{"compound": "cubic MnLiSb", "space_group": "F-43m, cubic", "method": "DFT (r2SCAN)", "electron band mass [m_e]": 0.85}
{"compound": "La2ThIn", "space_group": "P4/mmm", "method": "DFT (PBEsol)", "logarithmically averaged phonon energy ħω_log [meV]": 7.2, "London penetration depth λL in the clean limit [nm]": 74, "clean-limit coherence length [nm]": 21, "Fermi-surface variation of the superconducting energy gap Δ [%]": 24, "λ⟨ω²⟩ [meV²]": 93, "clean-limit depairing current density [MA/cm²]": 89}
{"compound": "orthorhombic Ba2OBr2", "space_group": "Ibam, orthorhombic", "method": "DFT (r2SCAN)", "cell volume per atom [Å³/atom]": 32}
{"compound": "ZrTiN2", "space_group": "Fd-3m", "method": "DFT (r2SCAN)", "net spin moment [Bohr magnetons per atom]": 0.0}
{"compound": "monoclinic Na2Ti3O7 (sodium trititanate)", "space_group": "P21/m, monoclinic", "method": "r2SCAN+rVV10", "theoretical density [g/cm3]": 3.50, "decomposition energy (negative if stable) [meV per atom]": 15, "cohesion energy [eV/atom]": 6.14, "observed": "density = 3.425 g/cm³ (298 K)"}
{"compound": "rhombohedral TlNaO2", "space_group": "R-3m, rhombohedral", "method": "DFT (r2SCAN)", "theoretical density [g/cm3]": 8.02, "decomposition energy (negative if stable) [meV per atom]": -151, "cohesion energy [eV/atom]": 3.42}
{"compound": "orthorhombic Zn3Ho", "space_group": "Pnma, orthorhombic", "method": "DFT (r2SCAN)", "formation enthalpy [eV/atom]": -0.4}
{"compound": "rhombohedral InTlPt3Se2", "space_group": "R-3m, rhombohedral", "method": "DFT (PBE)", "theoretical density [g/cm3]": 10.51, "decomposition energy (negative if stable) [meV per atom]": 145, "cohesion energy [eV/atom]": 4.03, "N(EF) [per eV per atom]": 0.47}
{"compound": "tetragonal ScYS2", "space_group": "I41/amd, tetragonal", "method": "DFT (PBEsol)", "theoretical density [g/cm3]": 4.37, "N(EF) [per eV per atom]": 0.50}
{"compound": "rhombohedral TlTi2P3O12", "space_group": "R-3c, rhombohedral", "method": "r2SCAN+rVV10", "net spin moment [Bohr magnetons per atom]": 0.0}
{"compound": "orthorhombic Cu3VO4 (copper(I) vanadate)", "space_group": "Pmn21, orthorhombic", "method": "DFT (r2SCAN)", "theoretical density [g/cm3]": 5.72, "decomposition energy (negative if stable) [meV per atom]": 25, "cohesion energy [eV/atom]": 4.83}
{"compound": "orthorhombic Si2H2Te", "space_group": "Cmcm, orthorhombic", "method": "hybrid DFT (HSE06)", "calculated band gap [eV]": 0.9}
{"compound": "CrMn12Ni3Si26", "space_group": "P1", "method": "DFT (r2SCAN)", "remark": "the magnetic order is undecided", "largest atom-resolved magnetic moment [μB]": 0.55, "μ_0M_s [T]": 0.00}
{"compound": "Ga2GeS5", "space_group": "Imm2", "system": "temperature: 300", "method": "Boltzmann equation in PET-MAD, on a structure that the potential relaxed and DFT didn't", "off-diagonal share of the lattice thermal conductivity at room temperature in an MLIP-based BTE calculation [%]": 1, "four-phonon scattering rate normalized to the total rate for heat-carrying phonons at room temperature (BTE with MLP force constants) [%]": 12, "thermal-conductivity-weighted median phonon mean free path at room temperature from the BTE with a machine-learning interatomic potential [nm]": 51.3}
{"compound": "LiBa5Au", "space_group": "P-6m2", "method": "DFT (r2SCAN)", "cell volume per atom [Å³/atom]": 52}
{"compound": "ScTaN2", "space_group": "R3m", "method": "DFT (r2SCAN)", "calculated band gap [eV]": 0.0}
{"compound": "tetragonal Tl2LiCs2Cl5", "space_group": "I-4m2, tetragonal", "method": "r2SCAN+rVV10", "cell volume per atom [Å³/atom]": 28}
{"compound": "rhombohedral CdNa4Sb2", "space_group": "R-3m, rhombohedral", "method": "r2SCAN+rVV10", "calculated band gap [eV]": 1.0}
{"compound": "I-Cu2WS4", "space_group": "I-42m", "method": "r2SCAN+rVV10", "theoretical density [g/cm3]": 4.96, "cohesion energy [eV/atom]": 4.66}
{"compound": "trigonal Ca2NaN", "space_group": "P-3m1, trigonal", "method": "DFT-LDA", "cell volume per atom [Å³/atom]": 25}
{"compound": "Li3AuS2", "space_group": "Ibam", "method": "r2SCAN+rVV10", "cell volume per atom [Å³/atom]": 17, "observed": "volume = 17.04 Å³/atom (153 K, diffraction)"}
{"compound": "monoclinic Sn3ZnCuP5", "space_group": "C2, monoclinic", "method": "r2SCAN+rVV10", "theoretical density [g/cm3]": 4.75, "decomposition energy (negative if stable) [meV per atom]": 4, "cohesion energy [eV/atom]": 3.57}
{"compound": "Li3MgPd2Ge2", "space_group": "P-4m2", "method": "DFT (r2SCAN)", "ωp,mid/ωp,max (principal values)": 1}
{"compound": "tetragonal Ag2SrBr4", "space_group": "I422, tetragonal", "method": "TASK", "calculated Eg^dir − Eg (TASK) [eV]": 0.30}
{"compound": "defect chalcopyrite ZnGa2S4", "space_group": "I-4", "system": "temperature: 300, bands: hse06, carriers: holes, doping: 19", "method": "derived from HSE06 and from r2SCAN's bands fitted to HSE06's (with spin-orbit coupling)", "calculated band gap in the presence of spin-orbit coupling [eV]": 3.47}
{"compound": "CaHgPb6", "space_group": "Fm-3m", "method": "DFT (r2SCAN)", "formation enthalpy [eV/atom]": -0.2}
{"compound": "tetragonal RbClF", "space_group": "I4/mmm, tetragonal", "method": "hybrid DFT (HSE06)", "calculated band gap [eV]": 4.6}
{"compound": "hexagonal Co2AsTe2", "space_group": "P63/mmc, hexagonal", "method": "r2SCAN+rVV10", "theoretical density [g/cm3]": 7.86, "decomposition energy (negative if stable) [meV per atom]": 43, "cohesion energy [eV/atom]": 3.78, "N(EF) [per eV per atom]": 0.47}
{"compound": "cubic Al18W2Sc2Th", "space_group": "Fd-3m, cubic", "method": "DFT (r2SCAN)", "cell volume per atom [Å³/atom]": 17}
{"compound": "RhH2", "space_group": "Fm-3m", "method": "linear response in PBEsol", "EPC constant λ": 0.32}
{"compound": "monoclinic BiTlO2", "space_group": "Pm, monoclinic", "method": "HSE06 with spin-orbit coupling", "HSE06+SOC band gap [eV]": 1.98, "HSE06 spin-splitting energy ΔE at the VBM [meV]": 3, "HSE06 Rashba coefficient αR at the VBM [eV Å]": 0.08, "uniaxial share of the spin texture around the valence band maximum, calculated with HSE06 [%]": 91, "HSE06 overall share of valence-band-edge spins along a single axis [%]": 91, "HSE06 spin splitting at the conduction band minimum [meV]": 63}
{"compound": "hexagonal Mo3Al4Zn4O16", "space_group": "P63mc, hexagonal", "method": "hybrid DFT (HSE06)", "calculated minimum direct band gap [eV]": 2.97}